First-principles data

DFT-PBEsol run on tetragonal ReSrSi in #129 finished: V/N = 23.1 Å^3/atom
DFT-PBEsol run on hexagonal Zr₃Y in #194 finished: V/N = 24.1 Å^3/atom
SCAN+rVV10 run on cubic Pb₃CdS₄ in #221 finished: V/N = 24.7 Å^3/atom
PET-OMAD-S (machine-learned potential) run on Ir3Sn4 in R-3m finished: V/N = 20.1 Å^3/atom
DFT-r2SCAN run on Al finished: V/N = 15.9 Å^3/atom; vs lab value: volume = 16.60 Å³/atom (diffraction)
DFT-HSE06 run on Ca4Ag4BiSb3 in Pm finished: V/N = 25.6 Å^3/atom
DFT-r2SCAN run on MgCd3TeSe3 in P1 finished: V/N = 29.8 Å^3/atom
MEAM (force field) run on Fe2CoNi4 in R3m finished: V/N = 11.2 Å^3/atom
N12 run on monoclinic InCu₂BaSeS₃ in #8 finished: V/N = 22.4 Å^3/atom
DFT-PBEsol run on MgZn5STe2Se3 in Pm finished: V/N = 24.3 Å^3/atom
SevenNet-0 (machine-learned potential) run on monoclinic In₂SrI₄ in #12 finished: V/N = 45.9 Å^3/atom
DFT-PBEsol run on PdAuAgIn2 in P3m1 finished: V/N = 19.5 Å^3/atom
DFT-PBEsol run on hexagonal SnNi₂ in #194 finished: V/N = 13.5 Å^3/atom
DFT-PBEsol run on orthorhombic AgSr₄ in #43 finished: V/N = 46.6 Å^3/atom
DFT-PBEsol run on FeCo3Pd2 in P3m1 finished: V/N = 12.2 Å^3/atom
PET-MAD-S 1.6 (machine-learned potential) run on Rh3Mg2Ga in P4/mmm finished: V/N = 14.2 Å^3/atom
DFT-r2SCAN run on Zr8C3N2 in C2/m finished: V/N = 15.7 Å^3/atom
DFT-PBEsol run on rhombohedral Pb₄S₇O in #146 finished: V/N = 24.7 Å^3/atom
WC run on tetragonal ordered Cu₄Si₀.₅Ge₀.₅ in #83 finished: V/N = 11.8 Å^3/atom
DFT-PBEsol run on monoclinic Pb₄Sn₄Pd₇ in #6 finished: V/N = 20.7 Å^3/atom
r2SCAN+rVV10 run on cubic Cs₂PoI₆ in #225 finished: V/N = 45.4 Å^3/atom; vs lab value: volume = 45.52 Å³/atom (diffraction)
DFT (LDA) run on orthorhombic Y₂S₂Te in #71 finished: V/N = 28.2 Å^3/atom
PET-MAD-S 1.6 (machine-learned potential) run on tetragonal RhCa₂ in #140 finished: V/N = 25.7 Å^3/atom
DFT-PBEsol run on monoclinic AuAsO₃ in #12 finished: V/N = 12.9 Å^3/atom
DFT-r2SCAN run on hexagonal Fe₆MnGe₆ in #191 (remark: doubtful) finished: V/N = 13.6 Å^3/atom
DFT-PBEsol run on hexagonal Ag₃Pt₂Hf₃ in #189 finished: V/N = 18.4 Å^3/atom
PET-OMAD-S (machine-learned potential) run on orthorhombic GaZnMoTa₂ in #26 finished: V/N = 15.5 Å^3/atom
DFT-HSE06 run on monoclinic Ta₂VTiHfC₅ in #6 finished: V/N = 10.7 Å^3/atom
DFT-r2SCAN run on CaAl2O4 in P21/m finished: V/N = 10.3 Å^3/atom; vs lab value: CaAl2O4 (P21/c): volume = 12.73 Å³/atom (diffraction)
DFT-r2SCAN run on monoclinic NiSr₂Ge₂ in #12 finished: V/N = 24.2 Å^3/atom
DFT (LDA) run on cubic YAl in #221 finished: V/N = 21.9 Å^3/atom
DFT-PBEsol run on tetragonal NiNbSi₂ in #129 finished: V/N = 13.6 Å^3/atom